crystal; symmetry; case; method; calculated band gap [eV]; observed
CaAgYZn; P4mm, #99; -; HSE06; 0.00; -
In3GaN4; I-42m, #121; under biaxial strain of +3% in the (001) plane; B3LYP; 1.10; -
CdZn2Se3; P3m1, #156; at p = 1.5 GPa; r2SCANh; 1.98; -
HgZn3STe3; P3m1, #156; under biaxial strain of +0.8% in the (10-10) plane; revPBE0; 1.18; -
Ti3WPd2; Cmmm; at 1.5 GPa; WC; 0.00; -
CrAu5; Cmmm, #65; ε_biax = -2.25% in the (001) plane, all other strains zero; PBEsol+DMFT; 0.00; -
Ga5AlSb5As; P3m1, #156; -; HSE06; 0.53; -
MgCN2; R-3m, #166; under biaxial strain of +1.5% in the (0001) plane; LDA; 3.67; -
Ca3AlAsO3; P6_3/mmc, #194; -; DD-RSH-CAM; 1.99; -
Cd2HgCu2S5; R3m, #160; -; optB86b-vdW; 0.00; -
GaAl3N4; R3m, #160; -; r2SCAN+D3(BJ); 3.53; Al0.75Ga0.25N (alloy, wurtzite, P63mc): band gap = 5.25 eV (film, 300 K, deep-UV photoluminescence)
MgCdIn4O8; F-43m, #216; -; HSE06; 3.00; -
NiPd3Co4; C222, #21; -; PBEsol+SOC; 0.00; -
Mg2SeTe; I-42d, #122; at p = 3 GPa; DD-RSH-CAM; 3.94; -
Sn2Cd3SSe4; Imm2, #44; -; HSE06; 2.11; -
NbGe2; Fddd; -; PBEsol; 0.00; NbGe2 (P6222): band gap = 0 eV (a metal, no gap)